First-principles data

cubic Na3SbSe4 in I-43m; HSE06; average volume per atom 26.6 Å^3/atom [lab value: volume 26.38 Å³/atom (diffraction)]
orthorhombic VZnLiO4 in Imma; r²SCAN; average volume per atom 10.0 Å^3/atom